Simulation summary

## Tl3CrS4 (thallium chromium sulfide) (I-43m)
r2SCAN+rVV10 results
atomic volume: 26 Å^3/atom

## Nb-Al compound NbAl2 (I41/amd)
r2SCAN results
atomic volume: 16 Å^3/atom

## bismoclite (bismuth oxychloride)
r2SCAN+rVV10 results
atomic volume: 19 Å^3/atom
experimental value: volume 18.59 Å³/atom (diffraction)

## Rb2OsO4 (rubidium osmium oxide) (Amm2)
r2SCAN results
atomic volume: 18 Å^3/atom